DFT results

## LiPtTe [F-43m]
r²SCAN+rVV10 results
atomic volume: 19 Å3/atom

## LiY2Au6 [I4/mmm]
r2SCAN results
atomic volume: 20 Å3/atom

## NaAgI2 [P4/mmm]
r²SCAN+rVV10 results
atomic volume: 30 Å3/atom

## Ni6Zn [R-3]
r2SCAN results
atomic volume: 11 Å3/atom

## SrPbSeS [P4/mmm]
r²SCAN+rVV10 results
atomic volume: 28 Å3/atom

## (Se4)(SO3F)2 [C2/m]
HSE06+D3 results
atomic volume: 18 Å3/atom

## Te8S [C2]
r²SCAN+rVV10 results
atomic volume: 33 Å3/atom

## Ra6IrAu [R3]
r2SCAN results
atomic volume: 57 Å3/atom

## ZnTeO4 [P2/c]
r2SCAN results
atomic volume: 11 Å3/atom

## LiCu12Al16 [I-43m]
PBEsol results
atomic volume: 14 Å3/atom

## delta′-Ti2N [I41/amd]
r2SCAN results
atomic volume: 13 Å3/atom
lab value: volume 12.58 Å³/atom (diffraction)

## MgZrN2 [R-3m]
HSE06 results
atomic volume: 11 Å3/atom

## ordered Hg0.5Cd0.5Te [R3m]
r2SCAN results
atomic volume: 35 Å3/atom

## ordered Ba0.5Ca0.5O2 [P-1]
PBE0 results
atomic volume: 15 Å3/atom

## LiMnO4 [Cmcm]
r2SCAN results
atomic volume: 12 Å3/atom
lab value: volume 12.27 Å³/atom (diffraction)

## pyrite-type ZnSe2
r2SCAN results
atomic volume: 21 Å3/atom